Computed values

TiWO4 [Pmmm], -1.5% (100) biaxial strain by vdW-DF2 => atomic volume 11.5 A^3/atom
B2 CdAu [Pm-3m], +2.4% (001) biaxial strain by r2SCAN meta-GGA => atomic volume 19.0 A^3/atom; vs observed: unstrained CdAu (Pm-3m): volume = 18.30 Å³/atom (diffraction)
HfTi3TaN5 [R3m] by DFT (PBEsol) => atomic volume 10.0 A^3/atom
alpha-Bi2Mg3 [P-3m1] by PET-MAD-S 1.6 (machine-learned potential) => atomic volume 28.0 A^3/atom